Simulation summary

[DFT-HSE06] IrNb, (001)-cut slab, about 10 Å thick, with Ta for the outermost Nb: calculated energy gap = 0.00 eV
[HISS] Ir6MnNb4Ru (No. 12): calculated energy gap = 0.00 eV
[DFT-PBEsol] HfO3Pb (No. 12), (110) face, 11.2 Å film: calculated energy gap = 2.50 eV; vs lab value: bulk HfO3Pb (perovskite, Pbam): band gap 3.4 eV (optical measurement)
[DFT-PBEsol] Co5Fe (No. 65), (010) face, 5.3 Å film: calculated energy gap = 0.00 eV
[WC] CoFeNi3 (No. 63), (010) face, 17.3 Å film: calculated energy gap = 0.00 eV
[DFT-PBEsol] In5P2As3 (C2), (100) surface, 9.5 Å film: calculated energy gap = 0.76 eV; vs lab value: In5P2As3 (alloy, F-43m): band gap 0.79 eV (film, 77 K, photoluminescence)
[HSE06+D3(BJ)] W3SeS5 (Cm): calculated energy gap = 1.52 eV
[HISS] Al2C2MnMo3 (No. 156), (11-20) face, 4.4 Å film: calculated energy gap = 0.00 eV